Simulation summary

According to r²SCAN, MgHf6Rh5 (Immm) has a volume of 17.8 Å³/atom. At the r²SCAN level, LiEu2Si3 (C2/m) shows a volume of 21.7 Å³/atom. According to r²SCAN, CsY2Ag3S5 (Cmcm) has a volume of 23.8 Å³/atom. At the r²SCAN+rVV10 level, Ag3SbSe4 (Pmn2_1) shows a volume of 26.1 Å³/atom. At the r²SCAN+U+rVV10 level, K2TlCrCl8 (P2/m) shows a volume of 27.6 Å³/atom. At the r²SCAN+rVV10 level, Tl2YInI6 (R3) shows a volume of 44.4 Å³/atom. At the r²SCAN+U level, Rb2CoO4 (Pnma) shows a volume of 18.1 Å³/atom. According to r²SCAN+rVV10, LiIn2Br3 (Pnma) has a volume of 30.2 Å³/atom. According to r²SCAN, La4InGe (P2_1/m) has a volume of 31.9 Å³/atom. At the r²SCAN+rVV10 level, Ba4RhAsI2 (P2/m) shows a volume of 39.1 Å³/atom. According to r²SCAN+U, TlGdCu2F8 (I422) has a volume of 14.7 Å³/atom. At the r²SCAN level, Hf2WZn (P4/mmm) shows a volume of 18.3 Å³/atom. At the r²SCAN level, Y3Mg2Zn (P4/mmm) shows a volume of 25.9 Å³/atom. At the r²SCAN level, Hf4CoAg (P4/mmm) shows a volume of 19.1 Å³/atom. At the r²SCAN level, La2FeNi3As4 (P-4m2) shows a volume of 17.3 Å³/atom. According to r²SCAN, Ir2ZnIn (Fm-3m) has a volume of 15.2 Å³/atom. According to r²SCAN, NiIrCu (Cmcm) has a volume of 12.2 Å³/atom. According to r²SCAN+rVV10, Ta2NbTe2S4 (P3m1) has a volume of 22.4 Å³/atom. At the r²SCAN+U level, Mg14NiFeO16 (Pmmm) shows a volume of 9.3 Å³/atom. According to r²SCAN, GdAgSeS (P2_1) has a volume of 23.8 Å³/atom. According to r²SCAN, CaY5In3 (P6_3/mcm) has a volume of 28.6 Å³/atom. According to r²SCAN, CaCu2Al9 (I4_1/amd) has a volume of 16.7 Å³/atom. At the r²SCAN+U level, K2Fe3(P2O7)2·2H2O (P2_1/c) shows a volume of 11.9 Å³/atom. In experiments on K2Fe3(P2O7)2·2H2O (P21/c), the volume is 11.87 Å³/atom (173 K, diffraction). According to r²SCAN, TbWC2 (Pnma) has a volume of 13.1 Å³/atom.